DFT results

Bi7F11O5 in C2, #5
functional: DFT (r2SCAN)
lattice parameter a: 13.537 angstrom
lattice constant b: 5.538 angstrom
angle β between lattice vectors a and c: 95.74 deg
measured: a = 13.524, b = 5.529, c = 9.189 Å (293 K, powder X-ray diffraction, on the paper's own axes)

PbBrF in P4/nmm
functional: vdW-DF-cx
lattice parameter a: 4.167 angstrom
unit-cell edge length c: 7.543 angstrom
measured: a = 4.188, c = 7.605 Å (tetragonal)

Ba2InTe5Y in Cmc21, #36
functional: revPBE+D3
lattice parameter a: 4.505 angstrom
lattice constant b: 19.883 angstrom
unit-cell edge length c: 13.998 angstrom
measured: a = 4.514, b = 20.087, c = 14.093 Å (153 K, X-ray diffraction, on the paper's own axes)

B2 iron monoaluminide
functional: rVV10
lattice parameter a: 2.881 angstrom
measured: a = 2.909 Å (CsCl type)

B3Cd4O10Y in Cm, #8
functional: B3LYP
lattice parameter a: 8.009 angstrom
lattice constant b: 15.966 angstrom
unit-cell edge length c: 3.522 angstrom
angle β between lattice vectors a and c: 100.42 deg

alpha-cobalt(II) iodide
functional: r2SCAN+rVV10
lattice parameter a: 4.013 angstrom
unit-cell edge length c: 6.579 angstrom
measured: a = 3.96 Å

barite (barium sulfate)
functional: revTPSS
lattice parameter a: 8.938 angstrom
lattice constant b: 5.457 angstrom
unit-cell edge length c: 7.198 angstrom
measured: a = 8.881 Å (synchrotron powder XRD, on the paper's own axes)

defect chalcopyrite zinc gallium selenide
functional: revTPSS
lattice parameter a: 5.559 angstrom
unit-cell edge length c: 10.930 angstrom
measured: a = 5.496, c = 10.99 Å (thiogallate)